Calculated properties

We ran PET-OMAD-S (machine-learned potential) on B2 WMo and found that its average volume per atom is 16 A^3/atom.
We ran r2SCAN on YTaO4 (#115) and found that its average volume per atom is 11 A^3/atom. As measured, YTaO4 (P2/c) has a volume of 12.25 Å³/atom (diffraction).
We ran PBE on Fe2CoZn (#123) and found that its average volume per atom is 12 A^3/atom.
We ran PBEsol+SOC on Mg4As2Se (#187) and found that its average volume per atom is 27 A^3/atom.
We ran PBEsol on AlB2N2P (#156) and found that its average volume per atom is 9 A^3/atom.
We ran PBEsol on AuCuHgI4 (#16) and found that its average volume per atom is 33 A^3/atom.
When MoWS4 (#14) (at a pressure of 5 GPa) is calculated with PBE, the average volume per atom is 17 A^3/atom.
When K2SiF6 (#225) (under biaxial strain of -1% in the (111) plane) is calculated with PET-MAD-S 1.6+D3(BJ) (machine-learned potential), the average volume per atom is 14 A^3/atom. In experiments on unstrained K2SiF6 (Fm-3m), the volume is 14.99 Å³/atom (diffraction).
We ran SevenNet-l3i5 (machine-learned potential) on Zr2Al (I4/mcm) and found that its average volume per atom is 21 A^3/atom.
When CdO (Fm-3m) is calculated with LDA, the average volume per atom is 13 A^3/atom. Measurements on it find a volume of 12.94 Å³/atom (diffraction).
We ran PBEsol on fergusonite YNbO4 (C2/c) (at 5 GPa) and found that its average volume per atom is 12 A^3/atom. Measurements on YNbO4 (C2/c) at ambient pressure find a volume of 12.22 Å³/atom (diffraction).
We ran PBEsol on Ta3WN4 (Imm2) (+2% biaxial strain in the (010) plane) and found that its average volume per atom is 11 A^3/atom.
When Zr3TiO8 (I-42m) is calculated with rigid-ion Morse (force field), the average volume per atom is 11 A^3/atom.
When TaWO4 (I-4m2) is calculated with rev-vdW-DF2, the average volume per atom is 11 A^3/atom.
We ran GFN1-xTB (tight binding) on Al4P3As (#160) and found that its average volume per atom is 21 A^3/atom.
When Ti3VSi2Ge2 (#47) is calculated with PET-OMAD-S (machine-learned potential), the average volume per atom is 14 A^3/atom.
When Cd5HgSe6 (#164) (at a pressure of 0.5 GPa) is calculated with LDA, the average volume per atom is 22 A^3/atom.
When Bi2Te3-type In2Te3 (#166) is calculated with PBE+D3(BJ), the average volume per atom is 30 A^3/atom. When In2Te3 (F-43m) is measured, the volume is 35.18 Å³/atom (diffraction).
When PbSrPt2O6 (#187) is calculated with PBEsol, the average volume per atom is 14 A^3/atom.
When TiGe (F-43m) is calculated with PET-MAD-S 1.6 (machine-learned potential), the average volume per atom is 25 A^3/atom.
When Na3SbO4 (#218) is calculated with PW91, the average volume per atom is 16 A^3/atom. In experiments on Na3SbO4 (P2/c), the volume is 12.21 Å³/atom (diffraction).
When Al2RuFeO6 (C2/m) is calculated with PBEsol (remark: doubtful), the average volume per atom is 11 A^3/atom.
When WMoS2Se2 (P3m1) (at 1.5 GPa) is calculated with PBE+D3(BJ), the average volume per atom is 18 A^3/atom.
When KFe2BiAs (#107) (under biaxial strain of +1.5% in the (100) plane) is calculated with WC, the average volume per atom is 21 A^3/atom.